Calculated properties

When ZrSi2-type hafnium digermanide (-3% strain applied along the [100] axis) is calculated with r2SCAN meta-GGA, the lattice constant a is 3.668 Å, the lattice constant b is 15.16 Å, the lattice constant c is 3.774 Å, the density is 10.24 g/cm³, the mean distance to the nearest neighbour is 2.649 Å and the shortest distance from Hf to its first shell of neighbours is 2.735 Å. As measured, HfGe2 (Cmcm) has a = 3.793 Å (polycrystal, powder X-ray diffraction, on the paper's own axes). When tetragonal ordered Cd0.8Zn0.2S [#119] is calculated with GGA-PBEsol, the lattice constant a is 4.041 Å, the lattice constant c is 28.91 Å, the density is 4.752 g/cm³ and the mean distance to the nearest neighbour is 2.470 Å. When cubic InWCa2O6 [#225] is calculated with r2SCAN meta-GGA, the lattice constant a is 8.067 Å, the density is 6.008 g/cm³, the mean distance to the nearest neighbour is 2.140 Å, the shortest distance from O to its first shell of neighbours is 1.944 Å and the longest distance from O to its first shell of neighbours is 2.089 Å. We ran r²SCAN+D3(BJ) on monoclinic Mo2TaSe6 [#8] ((001) plane strained biaxially by -0.8%) and found that its lattice constant a is 17.34 Å, its lattice constant b is 3.338 Å, its lattice constant c is 6.684 Å, its density is 7.593 g/cm³, its mean distance to the nearest neighbour is 2.532 Å and its shortest distance from Se to its first shell of neighbours is 2.510 Å. When Pt5Cu2Al7 [Cmmm] is calculated with r2SCAN meta-GGA, the lattice constant a is 4.112 Å, the lattice constant b is 28.80 Å, the lattice constant c is 3.306 Å, the density is 10.95 g/cm³ and the mean distance to the nearest neighbour is 2.617 Å. We ran r2SCAN meta-GGA on rhombohedral Zn2CdMgO4 [#160] (+1% strain applied along the [0001] axis) and found that its lattice constant a is 3.281 Å, its lattice constant c is 33.27 Å, its density is 5.326 g/cm³, its mean distance to the nearest neighbour is 1.991 Å, its shortest distance from Mg to its first shell of neighbours is 1.967 Å and its longest distance from Mg to its first shell of neighbours is 1.992 Å. When rhombohedral Al2Ta5C3 [#166] is calculated with r2SCAN meta-GGA, the lattice constant a is 3.086 Å, the lattice constant c is 49.71 Å, the density is 12.09 g/cm³ and the mean distance to the nearest neighbour is 2.320 Å. When monoclinic In2F3 [#12] is calculated with r2SCAN meta-GGA, the lattice constant a is 15.19 Å, the lattice constant b is 4.284 Å, the lattice constant c is 5.997 Å, the density is 5.291 g/cm³, the mean distance to the nearest neighbour is 2.226 Å and the β of the conventional cell is 112.8 °. When PbNiBiF [P4/nmm] (+1.5% uniaxial strain along [001]) is calculated with GGA-PBEsol, the lattice constant a is 3.873 Å, the lattice constant c is 10.65 Å, the density is 10.27 g/cm³, the mean distance to the nearest neighbour is 2.556 Å, the shortest distance from Pb to its first shell of neighbours is 2.516 Å and the longest distance from Pb to its first shell of neighbours is 2.516 Å. We ran r2SCAN meta-GGA on hexagonal ZnNb4C2As [#187] ((0001) plane strained biaxially by -1.5%) and found that its lattice constant a is 3.202 Å, its lattice constant c is 12.82 Å, its density is 7.820 g/cm³, its mean distance to the nearest neighbour is 2.324 Å, its shortest distance from Nb to its first shell of neighbours is 2.165 Å and its longest distance from Nb to its first shell of neighbours is 2.223 Å. When VMn2Si [P4/mmm] is calculated with GGA-PBEsol, the lattice constant a is 3.917 Å, the lattice constant c is 2.870 Å, the density is 7.124 g/cm³, the mean distance to the nearest neighbour is 2.428 Å, the shortest distance from Mn to its first shell of neighbours is 2.428 Å and the longest distance from Mn to its first shell of neighbours is 2.428 Å. When Gd2Co2B3C [P1] (at 1.5 GPa) is calculated with GGA-PBEsol, the lattice constant a is 3.744 Å, the lattice constant b is 3.799 Å, the lattice constant c is 7.302 Å, the density is 7.726 g/cm³, the mean distance to the nearest neighbour is 1.924 Å and the shortest distance from Gd to its first shell of neighbours is 2.638 Å. When TaNb2MoCo8 [P3m1] (at 5 GPa) is calculated with GGA-PBEsol, the lattice constant a is 4.655 Å, the lattice constant c is 7.584 Å, the density is 10.90 g/cm³, the mean distance to the nearest neighbour is 2.441 Å, the shortest distance from Mo to its first shell of neighbours is 2.721 Å and the longest distance from Mo to its first shell of neighbours is 2.840 Å. When gamma-In4Cu9 (external pressure of 2.5 GPa) is calculated with GGA-PBEsol, the lattice constant a is 8.990 Å, the density is 9.425 g/cm³, the mean distance to the nearest neighbour is 2.533 Å, the shortest distance from Cu to its first shell of neighbours is 2.463 Å and the longest distance from Cu to its first shell of neighbours is 3.185 Å. As measured, In4Cu9 (cubic, P-43m) at ambient pressure has a = 9.097 Å. We ran HSE06+D3 on rhombohedral NbSeSH [#160] and found that its lattice constant a is 3.343 Å, its lattice constant c is 19.37 Å, its density is 5.447 g/cm³, its mean distance to the nearest neighbour is 2.232 Å, its shortest distance from S to its first shell of neighbours is 2.498 Å and its longest distance from S to its first shell of neighbours is 2.549 Å. When HfTi7O16 [P1] (+1% uniaxial strain along [001]) is calculated with r2SCAN meta-GGA, the lattice constant a is 5.171 Å, the lattice constant b is 5.474 Å, the lattice constant c is 9.373 Å, the density is 4.816 g/cm³, the mean distance to the nearest neighbour is 1.899 Å and the shortest distance from Ti to its first shell of neighbours is 1.854 Å. When monoclinic Ti3Si5Ge [#5] (-2.25% strain applied along the [100] axis) is calculated with r2SCAN meta-GGA, the lattice constant a is 4.634 Å, the lattice constant b is 8.247 Å, the lattice constant c is 6.612 Å, the density is 4.687 g/cm³, the mean distance to the nearest neighbour is 2.564 Å and the shortest distance from Si to its first shell of neighbours is 2.540 Å. When tetragonal CuNa5N2 [#139] is calculated with r2SCAN meta-GGA, the lattice constant a is 6.710 Å, the lattice constant c is 8.165 Å, the density is 1.866 g/cm³, the mean distance to the nearest neighbour is 2.162 Å, the shortest distance from Na to its first shell of neighbours is 2.238 Å and the longest distance from Na to its first shell of neighbours is 2.380 Å. We ran r2SCAN meta-GGA on tetragonal PdFr2F5 [#123] ((001) plane strained biaxially by +0.5%) and found that its lattice constant a is 6.578 Å, its lattice constant c is 4.319 Å, its density is 5.752 g/cm³, its mean distance to the nearest neighbour is 2.298 Å, its shortest distance from Pd to its first shell of neighbours is 1.968 Å and its longest distance from Pd to its first shell of neighbours is 2.160 Å. We ran r2SCAN meta-GGA on Ti2TaAl3 [Cmmm] and found that its lattice constant a is 3.987 Å, its lattice constant b is 11.93 Å, its lattice constant c is 4.076 Å, its density is 6.127 g/cm³, its mean distance to the nearest neighbour is 2.808 Å and its shortest distance from Ta to its first shell of neighbours is 2.809 Å. When KScRu2O6 [P4/mmm] (at 6 GPa) is calculated with r2SCAN meta-GGA, the lattice constant a is 3.893 Å, the lattice constant c is 7.383 Å, the density is 5.673 g/cm³, the mean distance to the nearest neighbour is 2.049 Å, the shortest distance from K to its first shell of neighbours is 2.752 Å and the longest distance from K to its first shell of neighbours is 2.936 Å. We ran r2SCAN meta-GGA on hexagonal CuCo3LaC [#191] and found that its lattice constant a is 5.101 Å, its lattice constant c is 6.684 Å, its density is 8.626 g/cm³ and its mean distance to the nearest neighbour is 2.208 Å. When orthorhombic VCs3O2S2 [#44] is calculated with GGA-PBEsol, the lattice constant a is 6.533 Å, the lattice constant b is 10.48 Å, the lattice constant c is 7.431 Å, the density is 3.563 g/cm³ and the mean distance to the nearest neighbour is 2.340 Å. When Zr8Pt4Zn3Hg [Immm] (+1.5% biaxial strain in the (001) plane) is calculated with r2SCAN meta-GGA, the lattice constant a is 6.470 Å, the lattice constant b is 8.102 Å, the lattice constant c is 11.53 Å, the density is 10.48 g/cm³, the mean distance to the nearest neighbour is 2.852 Å and the shortest distance from Pt to its first shell of neighbours is 2.785 Å. We ran GGA-PBEsol on monoclinic Li2Ge2Se3 [#12] (remark: doubtful) and found that its lattice constant a is 13.24 Å and its β of the conventional cell is 115.8 °. We ran r²SCAN+D3(BJ) on triclinic C20H20F6O4PS12 [#2] (+1.5% strain applied along the [010] axis) and found that its lattice constant a is 5.692 Å, its lattice constant b is 9.024 Å, its lattice constant c is 15.81 Å, its density is 1.913 g/cm³, its mean distance to the nearest neighbour is 1.326 Å and its shortest distance from H to its first shell of neighbours is 1.085 Å. In experiments on C20H20F6O4PS12 (P-1), a = 5.781, b = 9.22, c = 15.784 Å (single crystal, 293 K, single-crystal X-ray diffraction, on the paper's own axes). We ran HSE06 hybrid DFT on tetragonal B2PAs [#122] and found that its lattice constant a is 4.644 Å, its lattice constant c is 9.273 Å, its density is 4.236 g/cm³, its mean distance to the nearest neighbour is 1.986 Å, its shortest distance from P to its first shell of neighbours is 1.961 Å and its longest distance from P to its first shell of neighbours is 1.961 Å. We ran GGA-PBEsol on monoclinic Sn7S2Se2Te3 [#12] (+1.5% strain applied along the [100] axis) and found that its lattice constant a is 19.04 Å, its lattice constant b is 4.258 Å, its lattice constant c is 10.30 Å, its density is 6.131 g/cm³, its mean distance to the nearest neighbour is 2.934 Å and its shortest distance from Sn to its first shell of neighbours is 2.851 Å. When triclinic GaInB2As4 [#1] ((001) plane strained biaxially by -0.75%) is calculated with r2SCAN meta-GGA, the lattice constant a is 7.597 Å, the lattice constant b is 7.597 Å, the lattice constant c is 8.333 Å, the density is 5.527 g/cm³, the mean distance to the nearest neighbour is 2.238 Å and the shortest distance from In to its first shell of neighbours is 2.518 Å. When Cs2ScI5 [P4/mmm] (+1.5% uniaxial strain along [001]) is calculated with HSE06 hybrid DFT, the lattice constant a is 8.438 Å, the lattice constant c is 5.866 Å, the density is 3.758 g/cm³, the mean distance to the nearest neighbour is 3.203 Å, the shortest distance from I to its first shell of neighbours is 2.865 Å and the longest distance from I to its first shell of neighbours is 2.933 Å. When tetragonal Al3Cr4 [#139] is calculated with r2SCAN meta-GGA (remark: doubtful), the lattice constant a is 2.993 Å, the lattice constant c is 20.97 Å, the density is 5.109 g/cm³, the mean distance to the nearest neighbour is 2.544 Å, the shortest distance from Al to its first shell of neighbours is 2.578 Å and the longest distance from Al to its first shell of neighbours is 3.217 Å. We ran r2SCAN meta-GGA on monoclinic Sn4Cu2Ni [#12] and found that its lattice constant a is 12.36 Å, its lattice constant b is 4.144 Å, its lattice constant c is 5.363 Å, its density is 8.277 g/cm³, its mean distance to the nearest neighbour is 2.585 Å and its β of the conventional cell is 105.3 °.